First-principles data

* LiSbF₆(10-10) slab (space group R-3), film thickness 4.5 Å: HISS+SOC EA 5.77 eV
* VAu₃Se₄ (space group P-43m), neutral vanadium monovacancy, 32-atom host supercell: HSE06 hybrid DFT (remark: doubtful: the run may have ended in a false, metastable or unconverged electronic or spin state) calculated largest spacing between adjacent energy levels near the Fermi level 0.956 eV, calculated energy gap between occupied and unoccupied states 0.000 eV
* SrBa(110) slab (space group Fd-3m), film thickness 10.1 Å: r²SCAN+SOC (remark: doubtful) density of states N(E) averaged over approximately EF ± 0.2 eV 1.274 states/eV per atom
* B₄P₂AsSb (space group P-4m2), neutral P monovacancy, 32-atom supercell, elemental reference states: r2SCAN meta-GGA (remark: doubtful: the cell, or its vacuum, may be too small for this result) energy of formation 4.94 eV
* TiCsTeSe (space group Cc): r²SCAN+rVV10 magnetization M 0.25 μB/atom
* Nb₄Ta₂CN₅ (space group C2/m), neutral C on the N site (next to 5 Nb and 1 Ta), 36-atom supercell, elemental reference states: OFR2 (remark: doubtful: it includes the strain energy of another functional's geometry) energy of formation 1.43 eV
* SnAgBaNaSe₄(100) slab (space group I-4), film thickness 3.7 Å: N12-SX EA 3.41 eV
* Co₂La₂Ge₂N(010) slab (space group C2/m), film thickness 7.9 Å: r2SCAN meta-GGA density of states N(E) averaged over approximately EF ± 0.2 eV 0.776 states/eV per atom
* MgSO₄ (space group F-43m): SevenNet-l3i5 (machine-learned potential) average volume per atom 20.1 Å³/atom [expt.: MgSO4 (Pnma): volume 11.35 Å³/atom (293 K, diffraction)]
* W₄NbS₁₀ (space group Cm), two-dimensional structure, 1 ML: rVV10 density of states N(E) averaged over approximately EF ± 0.2 eV 0.276 states/eV per atom
* ScKSeS (space group C2/m): r2SCAN meta-GGA crystal density 3.299 g/cm3, mean distance to the closest neighbouring atom 2.792 Å, unit-cell parameter a 14.98 Å, unit-cell edge length b 3.914 Å, cell length c 6.773 Å, conventional unit-cell parameter β 98.53 °
* PbSnK₄Se₂Te₂ (space group Pm): DFT-LDA harmonic mean of the directional hole effective masses 0.540 mₑ